Calculated properties

Crystal	Space group	Case	Functional	Surface energy [J/m²]	experimental value
(100)-oriented Al2NiTa surface	No. 119	t_film = 5.6 Å	DFT-LDA	2.21	-
(11-20)-oriented ordered Cd0.5Zn0.5Se surface	No. 156	t_film = 8.1 Å	MACE-MPA-0 (machine-learned potential)	0.22	-
(001)-oriented BiSn surface	No. 64	t_film = 9.7 Å	GGA-PBEsol	0.47	-
tetrataenite (FeNi)	-	(110) slab, t_film = 5.2 Å	MACE-MPA-0 (machine-learned potential)	2.39	-
(110)-oriented FeNaF3 surface	No. 63	t_film = 6.0 Å	PET-OMat-S (machine-learned potential)	0.47	-
(001)-oriented TiN surface	-	t_film = 10.6 Å	MEAM (force field)	2.30	-
C54 TiSi2	Fddd	(100) surface, 7.2 Å film	GGA-PBE	2.08	-
(001)-oriented Mo surface	-	t_film = 11.1 Å	GGA-PBE	3.27	Mo (Im-3m): mean surface energy 3 J/m²